Simulation summary

We ran PBEsol on Te2V2O9 (Fdd2, #43) (under biaxial strain of -1.5% in the (001) plane) and found that its lattice constant a is 6.651 Å, its lattice constant b is 27.58 Å, its lattice constant c is 7.126 Å, its density is 5.092 g/cm³, its mean distance to the nearest neighbour is 1.788 Å and its shortest distance from Te to its first shell of neighbours is 1.899 Å. When Te2V2O9 (Fdd2) is measured, a = 6.794, b = 28.01, c = 7.218 Å (diffraction, on the paper's own axes).

When GeSi2O6 (C2, #5) (under biaxial strain of +0.75% in the (001) plane) is calculated with PBE, the energy relative to the unstrained cell is 0.154 meV/atom and the mean in-plane stress, positive in tension is 0.582 GPa.

When TaWSe2Te2 (P3m1, #156) (under biaxial strain of -1.5% in the (0001) plane) is calculated with LDA (remark: doubtful), the density of states within about 0.4 eV of the Fermi level is 0.488 states/eV per atom.

We ran PBE on Ca2TiCrO6 (P4/mmm, #123) and found that its net moment is 0.20 μB/atom.

When gamma′-Ni3Ga is calculated with PBE, the bulk modulus is 179 GPa.

When Pd3Ni3GeSi2 (P-6) (+2.4% biaxial strain in the (0001) plane, other dimensions held) is calculated with PET-OMat-S (machine-learned potential), the energy relative to the unstrained cell is 16.47 meV/atom and the mean in-plane stress, positive in tension is 7.965 GPa.

When tetragonal hafnia is calculated with r2SCAN (remark: doubtful), the hole mass (harmonic mean over directions) is 1.245 m_e.

We ran SevenNet-0 (machine-learned potential) on a nanosheet of ordered W0.25Mo0.75S0.25Se1.75 (+1% equibiaxial in-plane strain) and found that its energy relative to the unstrained cell is 2.604 meV/atom and its mean in-plane stress, positive in tension is 1.297 N/m.

We ran PBEsol on KTlAl2F8 (Cmmm, #65) (under biaxial strain of +2% in the (001) plane) and found that its longest distance from K to its first shell of neighbours is 2.910 Å and its strain normal to the (001) plane is -0.851 %.

When Pb2NbSnO6 (P4/mmm, #123) is calculated with PBEsol, the volume is 13.5 Å³/atom.

When ordered Zn0.5Hg0.5S (P-4m2, #115) is calculated with SevenNet-0 (machine-learned potential), the shear modulus (Hill average) is 19.53 GPa, the Young's modulus (Hill average) is 52.47 GPa, the elastic constant C11 is 85.22 GPa, the elastic constant C12 is 30.14 GPa, the elastic constant C13 is 48.71 GPa and the elastic constant C33 is 78.25 GPa.

When BaNi2AsSb (I4mm) is calculated with PBE, the density of states within about 0.2 eV of the Fermi level is 0.701 states/eV per atom.

When WNiGe (P4/nmm, #129) is calculated with MACE-MPA-0 (machine-learned potential), the volume is 13.4 Å³/atom.

We ran PBE on ordered ZnS0.5Se0.5 (P3m1, #156) and found that its calculated smallest direct gap is 1.716 eV.

We ran LDA on ordered Ba0.5Sr0.5TeO3 (Pm, #6) (+3% (001) biaxial strain, out-of-plane dimension fixed) (remark: doubtful) and found that its energy relative to the unstrained cell is 11.85 meV/atom.

When a nanosheet of TiSnS2Se2 is calculated with HSE06, the calculated band gap is 0.00 eV.

When InGaSeTe (P4/mmm) is calculated with PBE, the volume is 26.6 Å³/atom.

When IrPdNi2Si4 (Pm, #6) is calculated with SevenNet-0 (machine-learned potential) (remark: doubtful: it relaxed to a cell whose proportions differ from the given one's by over 8%), the bulk modulus is 161 GPa.

When TlSe-type TlInS2 (I4/mcm) (+3% shear strain between [001] and [100]) is calculated with r2SCAN, the energy relative to the unstrained cell is 0.694 meV/atom and the shear stress is 0.301 GPa.

We ran LAK on Sn3GeSi (R3m) (remark: doubtful: it includes the strain energy of another functional's geometry) and found that its energy of formation is 0.12 eV/atom.

We ran SevenNet-l3i5 (machine-learned potential) on YLuAl2O6 (P21/c, #14) (remark: without LO-TO splitting) and found that its top optical phonon is 817 cm-1.

We ran PW91 on Ba2ZrPbO6 (P4/mmm, #123) and found that its volume is 15.9 Å³/atom.

We ran PBE on L10 CoPd (spins antiparallel between neighbouring (110) planes) and found that its calculated band gap is 0.00 eV. In experiments on Pd0.5Co0.5 (alloy), the band gap is 0 eV (metallic, no gap).

We ran HSE06@PBE on SnWO5 (Pm, #6) (+3% [001]/[010] shear strain) (remark: doubtful: the cells may differ in a second way, such as a distortion that only some of them made, so their differences needn't come from the stated change) and found that its calculated band gap is 2.43 eV.